Simulation summary

At the vdW-DF3-opt2 level, C15 ytterbium dialuminide shows a ΔHf of -0.44 eV atom⁻¹.
At the LAK level, cubic OsTe2 (osmium ditelluride) (space group Pa-3) shows a ΔHf of -0.06 eV atom⁻¹.
At the BLYP level, monoclinic SnCs2P2Se6 (space group P2_1/c) shows a ΔHf of -0.62 eV atom⁻¹.
At the DFT-r2SCAN level, ZnSc2S4 (space group Fd-3m) shows a ΔHf of -1.85 eV atom⁻¹.
At the optB86b-vdW level, orthorhombic CrC6O6 (hexacarbonylchromium(0)) (space group Pnma) shows a ΔHf of -0.79 eV atom⁻¹.
According to DFT (LDA), hexagonal iron monogermanide (space group P6/mmm) has a ΔHf of -0.16 eV atom⁻¹.
According to r2SCAN0, orthorhombic Si2ON2 (disilicon dinitride oxide) (space group Cmc2_1) has a ΔHf of -1.90 eV atom⁻¹. Experimentally, it has a formation enthalpy of -888 kJ/mol (powder, 298.15 K, Knudsen-cell mass spectrometry).
According to BEEF-vdW, with its ensemble's spread, tetragonal magnesium difluoride has a ΔHf of -3.68 eV atom⁻¹. In experiments on it, the formation enthalpy is -1113 kJ/mol (298 K).
According to DFT-PBE, C15 ZrMo2 (space group Fd-3m) has a ΔHf of -0.14 eV atom⁻¹. In experiments on ZrMo2 (Fd-3m), the formation enthalpy is -17.4 kJ/mol (powder, high-temperature direct synthesis calorimetry).
At the PET-OMat (a learned potential that was trained on PBE), at its own relaxed structure and not DFT's level, hexagonal Co3Nb (space group P6_3mc) shows a ΔHf of -0.09 eV atom⁻¹. As measured, Co3Nb (phase not stated) has a formation enthalpy of -14.1 kcal/mol (298 K).
According to optB86b-vdW, orthorhombic InBr (indium monobromide) (space group Cmcm) has a ΔHf of -0.70 eV atom⁻¹. When InBr (Cmcm) is measured, the formation enthalpy is -41.9 kcal/mol, or -0.908 eV/atom (298 K).
At the DFT-HSE06 level, orthorhombic Dy2Ba3P4S16 (space group Pbcn) shows a ΔHf of -1.33 eV atom⁻¹.
According to BEEF-vdW, with its ensemble's spread, fluorite-type cobalt disilicide has a ΔHf of -0.39 eV atom⁻¹. Measurements on it find a formation enthalpy of -23.6 kcal/mol (CaF2 type, 298 K).
At the revTPSS level, MgS (space group F-43m) shows a ΔHf of -1.48 eV atom⁻¹. When MgS (niningerite, Fm-3m) is measured, the formation enthalpy is -348 kJ/mol (298.15 K).
According to DFT (LDA), tetragonal In5RhCe (space group P4/mmm) has a ΔHf of -0.47 eV atom⁻¹.
According to DFT-PBE, CsCl-type TmAu (space group Pm-3m) has a ΔHf of -0.90 eV atom⁻¹.
At the r2SCAN, corrected for spin-orbit coupling level, hexagonal Sn3Y5 (space group P6_3/mcm) shows a ΔHf of -0.87 eV atom⁻¹. As measured, Sn3Y5 (P63/mcm) has a formation enthalpy of -582.4 kJ/mol (calorimetry).
At the r2SCAN-L level, ZrSiS (space group P4/nmm) shows a ΔHf of -1.29 eV atom⁻¹.
According to MACE-MPA-0 (a learned potential that was trained on PBE), at its own relaxed structure and not DFT's, AuCu3-type In3Tm has a ΔHf of -0.38 eV atom⁻¹.
At the B3LYP level, wurtzite beryllium monoxide (space group P6_3mc) shows a ΔHf of -3.09 eV atom⁻¹. Experimentally, it has a formation enthalpy of -611 kJ/mol (298 K).
At the PET-OMat (a learned potential that was trained on PBE), at its own relaxed structure and not DFT's level, TlCl (space group Pm-3m) shows a ΔHf of -0.98 eV atom⁻¹. When it is measured, the formation enthalpy is -204.1 kJ/mol, or -1.058 eV/atom (298 K).
According to optB86b-vdW, orthorhombic EuLiPSe4 (space group Ama2) has a ΔHf of -0.91 eV atom⁻¹.
According to DFT-r2SCAN, orthorhombic barium carbonate (space group Pnma) has a ΔHf of -2.43 eV atom⁻¹. In experiments on it, the formation enthalpy is -1213 kJ/mol (witherite, 298 K).
According to RPBE, YGa2 (space group P6/mmm) has a ΔHf of -0.64 eV atom⁻¹. Experiment gives it a formation enthalpy of -204.3 kJ/mol (powder, high-temperature direct synthesis calorimetry).
According to HSEsol, monoclinic AlCl3 (aluminium trichloride) (space group C2/m) has a ΔHf of -1.71 eV atom⁻¹. As measured, it has a formation enthalpy of -704 kJ/mol (298 K).
According to r2SCAN0, triclinic CuSO4·5H2O (space group P-1) has a ΔHf of -1.17 eV atom⁻¹. Experimentally, it has a formation enthalpy of -2279.7 kJ/mol for CuSO4(H2O)5.
According to r2SCAN+D3, gamma′-trinickel aluminide (space group Pm-3m) has a ΔHf of -0.43 eV atom⁻¹. Measurements on it find a formation enthalpy of -150.8 kJ/mol (α').
At the HSE06+D3 level, SrSeO4 (space group P21/c) shows a ΔHf of -1.83 eV atom⁻¹. When SrSeO4 (P21/c) is measured, the formation enthalpy is -1143 kJ/mol, or -1.974 eV/atom (298 K).
At the DFT-r2SCAN level, trigonal Cs3Sb2Br9 (caesium antimony bromide) (space group P-3m1) shows a ΔHf of -1.35 eV atom⁻¹.
According to rVV10, chalcopyrite CuTlSe2 has a ΔHf of -0.18 eV atom⁻¹. In experiments on it, the formation enthalpy is -97.91 kJ/mol (298 K, EMF with Cu4RbCl3I2 solid electrolyte).
At the HSEsol level, filled skutterudite Os4EuSb12 shows a ΔHf of -0.27 eV atom⁻¹.
According to B3LYP, orthorhombic KH3Se2O6 (potassium trihydrogen selenite) (space group Pbcn) has a ΔHf of -1.04 eV atom⁻¹. In experiments on it, the formation enthalpy is -1329.1 kJ/mol (polycrystal, 298.15 K, solution calorimetry).